DFT results

Calculations on In2AlAs3 in No. 156 with DFT (LDA) yield a bulk modulus of 64 GPa. With PBEsol+D3, we obtain for ordered Ge1.5Si1.5N4 in No. 44 (+2.25% uniaxial deformation along [100]) (remark: doubtful) a hole mass (harmonic mean over directions) of 0.749 m_e. Calculations on Ga3PAs2 in I-4m2 with PW91 yield a volume of 23.0 Å³/atom. Calculations on cubic Rb3Bi in Fm-3m (-0.8% uniaxial strain along [110]) with DFT-PBEsol yield an energy relative to the unstrained cell of 0.125 meV/atom and a uniaxial stress, positive in tension of -0.097 GPa. Calculations on AlB7As8 in No. 44 with DFT (LDA) yield a volume of 18.6 Å³/atom. Calculations on ordered TaMoSe3.5Te0.5 in No. 6 with r2SCAN+rVV10 (remark: doubtful: it includes the strain energy of another functional's geometry) yield a formation energy of -0.73 eV/atom. Calculations on PbBaZr2O6 in No. 123 (-2% uniaxial deformation along [100]) with DFT (r2SCAN) yield an energy relative to the unstrained cell of 5.661 meV/atom and a uniaxial stress, positive in tension of -6.117 GPa. With DFT (LDA), we obtain for chromium mononitride in No. 139 a largest spin moment on one atom of 2.024 μB. When CrN (phase not stated) is measured, the ordered moment is 2.4 μB (for Cr, 77 K). With HSE06@PBE, we obtain for corundum-type indium sesquioxide a calculated smallest direct gap of 2.652 eV. Experimentally, In2O3 (bixbyite, Ia-3) has a band gap of 2.9 eV. With r2SCAN+D3(BJ), we obtain for wurtzite AlN in P63mc a volume of 10.3 Å³/atom. Experimentally, it has a volume of 10.43 Å³/atom (diffraction). With PBE0@PBE, we obtain for ordered Ga0.75Al0.25P in No. 38 (+2% isotropic strain within the (001) plane) a calculated band gap of 2.80 eV. With DFT-PBE, we obtain for fcc cobalt (at a pressure of 10 GPa) a volume of 10.4 Å³/atom. In the lab, Co (Fm-3m) at ambient pressure shows a volume of 11.13 Å³/atom (291 K, diffraction). With PBEsol+U, we obtain for Pb2FeNbO6 in Fm-3m (no spin) (remark: doubtful: it includes the strain energy of another functional's geometry) an energy relative to the ferromagnetic start of 2098 meV per Fe atom. Calculations on SnCdSeTe in No. 6 with hybrid DFT (HSE06) yield a calculated band gap of 0.00 eV. With rev-vdW-DF2, we obtain for SnSi3C6 in R3m (on the lattice of GeSi3C6) a mean distance to the nearest neighbour of 1.748 Å and a mean distance from the Sn site to its 4 nearest neighbours of 2.354 Å. With DFT-PBE, we obtain for SnZn3O4 in No. 8 (remark: doubtful: it includes the strain energy of another functional's geometry) a formation energy of -1.19 eV/atom.